Computed values

DFT (r2SCAN) gives chromium manganese germanide (Cr2MnGe) (Fm-3m) (without spin polarization) a density ρ of 8.24 g/cm³, an atomization energy per atom of 3.10 eV per atom and an electronic DOS g(EF) of 1.751 per eV per atom.
r2SCAN+U predicts that Cd4Zn7CoMo12O48 (C2) (remark: the magnetic order is undecided) has a largest local moment of 2.50 μB, a net magnetization of 0.01 T and a ferromagnetic stabilization energy relative to the lowest competing magnetic order of 0.0 meV per magnetic atom.
r2SCAN+U predicts that Mn2FeRuO6 (R3) has a G of 65 GPa and an elastic modulus (E) of 171 GPa.
r2SCAN+U gives franklinite (ZnFe2O4) a G of 75 GPa and an elastic modulus (E) of 199 GPa. Experiment gives it a shear modulus of 62.5 GPa (single crystal, Hill average of ultrasonic elastic constants of Watanabe et al.).
DFT (r2SCAN) predicts that Ti2O3 (Immm) has a cell volume per atom of 10.5 Å3/atom. In experiments on Ti2O3 (R-3c), the volume is 10.53 Å³/atom (diffraction).
hybrid DFT (HSE06) gives SrYAlTiO6 (P42/n) a calculated E_gap of 4.73 eV.
r2SCAN+rVV10 predicts that Re(NH3)2O(OH)2·2H2O (C2/m) (remark: the magnetic order is undecided) has a largest local moment of 0.13 μB, a net magnetization of 0.02 T, an abs((N_↑ − N_↓)/(N_↑ + N_↓)) at EF of 45 % and a ferromagnetic stabilization energy relative to the lowest competing magnetic order of 0.0 meV per magnetic atom.
DFT (PBEsol) predicts that molybdenum manganese silicide (Mo2Mn3Si) (P63/mmc) has a G of 118 GPa and an elastic modulus (E) of 308 GPa.
DFT (r2SCAN) predicts that ruthenium silicide (Ru7Si8) (Pm-3m) has a formation energy from the elements of -0.51 eV per atom.
r2SCAN+U predicts that copper vanadium oxide (Cu3V2O8) (R-3m) has a calculated smallest direct band-gap energy Eg,dir of 1.28 eV.
r2SCAN+rVV10 predicts that nickel silver arsenide (Ni3AgAs3) (P3m1) has a net spin moment of 0.00 Bohr magnetons per atom.
DFT (r2SCAN) predicts that InSi3N5 (P21) has a calculated E_gap of 2.67 eV.
DFT (r2SCAN) gives akimotoite (MgSiO3) (R-3) a calculated E_gap of 7.10 eV. In experiments on MgSiO3 (enstatite, Pbca), the band gap is 8.8 eV (300 K, normal-incidence specular reflectance).
DFT (r2SCAN) predicts that Sc2MoN4 (P4/nmm) has a density ρ of 4.82 g/cm³, an energy above the convex hull of competing phases of 223 meV/atom, an atomization energy per atom of 5.91 eV per atom and an electronic DOS g(EF) of 0.05 per eV per atom.
the RPA on formation and cohesion (on r2SCAN's orbitals) gives copper ruthenium sulfide (Cu3RuS8) (R-3) a random-phase-approximation (RPA) formation energy of -0.30 eV per atom and a RPA atomization energy per atom of 3.49 eV per atom.
r2SCAN+U predicts that aluminum vanadium fluoride (AlV2F9) (P-3m1) (remark: the magnetic order is undecided) has a largest local moment of 1.53 μB and a net magnetization of 0.00 T.
r2SCAN+U+rVV10 predicts that titanium tantalum fluoride (TiTaF7) (C2221) has a calculated smallest direct band-gap energy Eg,dir of 0.57 eV.
DFT (r2SCAN) gives the (221) surface of B2 TiCo (Pm-3m) a vacuum work function of 3.59 eV.
HSE06 under pressure (with r2SCAN's cells and pressures) predicts that Rb2K4CdP2Te (P4/mmm) has a dE_g/d ln V of the lowest direct gap (HSE06) of -2.32 eV.
DFT (r2SCAN) predicts that NaSr6NiTi2O12 (R32) has a density ρ of 4.93 g/cm³ and an atomization energy per atom of 5.59 eV per atom.
DFT (r2SCAN) predicts that magnesium scandium zirconium nitride (MgScZrN3) (Cmcm) has a G of 152 GPa and an elastic modulus (E) of 364 GPa.
r2SCAN+U predicts that calcium nickel indium oxide (CaNiIn2O5) (Pnma) has a density ρ of 6.30 g/cm³ and an energy above the convex hull of competing phases of 39 meV/atom.
DFT (r2SCAN) predicts that CsPbBi intermetallic (C2221) has a density ρ of 6.88 g/cm³, an energy above the convex hull of competing phases of -49 meV/atom and an atomization energy per atom of 2.35 eV per atom.
r2SCAN+U+rVV10 predicts that CrSi2O5 (C2/m) has a formation energy from the elements of -2.73 eV per atom.